Calculated properties

Q: What does DFT-PBE give for MgMn4O8 (F-43m)?
A: The magnetic moment is 0.77 μB per atom.

Task: estimate the DFT (LDA) result for matlockite-type BaFI (P4/nmm).
Answer: calculated band gap 3.66 eV

Task: estimate the DFT (r2SCAN) result for GeSiC2 (P3m1).
Answer: formation energy 0.63 eV per atom

Q: What does PET-OMat-S (machine-learned potential) give for CrPtTe4 (P-3m1)?
A: The volume is 26.2 Å³ per atom.

Q: What does DFT (r2SCAN) give for MgO (P42/mnm)?
A: The volume is 12.3 Å³ per atom.
When MgO (Fm-3m) is measured, the volume is 9.33 Å³/atom (298 K, diffraction).

Task: estimate the DFT-PBE result for HoCoCd2Ga3 (P-4m2) (+3% biaxial strain in the (001) plane, other dimensions held).
Answer: magnetic moment 0.52 μB per atom

Q: What does HSE06@PBE give for a 2D sheet of Sb2SeTe2 (uniaxially strained by +3% along a shortest lattice vector)?
A: The electron affinity is 4.46 eV.

Task: estimate the DFT-PBEsol result for HgBi2 (P21/c) (on the lattice of RhBi2).
Answer: mean distance to the nearest neighbour 2.794 Å and mean distance from the Hg site to its 6 nearest neighbours 2.855 Å

Task: estimate the DFT (r2SCAN) result for BaHfS3 (P3m1).
Answer: formation energy -1.80 eV per atom

Q: What does MACE-MPA-0 (machine-learned potential) give for InBP2 (P3m1) (uniaxial [0001] strain of +2%)?
A: The energy relative to the unstrained cell is 2.084 meV/atom and the uniaxial stress, positive in tension is 1.693 GPa.

Q: What does PET-OMat-S (machine-learned potential) give for ZrNbTi2Si4 (Pmm2) (at p = 2.5 GPa)?
A: The volume is 15.8 Å³ per atom.

Q: What does PET-OMat-S (machine-learned potential) give for PdSi (Pm-3m) (at p = 1.5 GPa)?
A: The enthalpy relative to the Pnma structure is 236.6 meV/atom.

Q: What does PET-OMAD-S (machine-learned potential) give for TaW3 (R-3m)?
A: The formation energy is 0.48 eV per atom.

Q: What does DFT (r2SCAN) give for NaLaZr2O6 (P4/mmm) (at 8 GPa)?
A: The electron effective mass is 0.61 electron masses.

Q: What does DFT-PBE give for BaAl2HfO6 (Imm2)?
A: The calculated smallest direct gap is 3.896 eV.

Q: What does PBE+U give for KMn2F5 (Imma)?
A: The lattice constant a is 6.344 Å, the lattice constant b is 7.665 Å and the lattice constant c is 11.23 Å.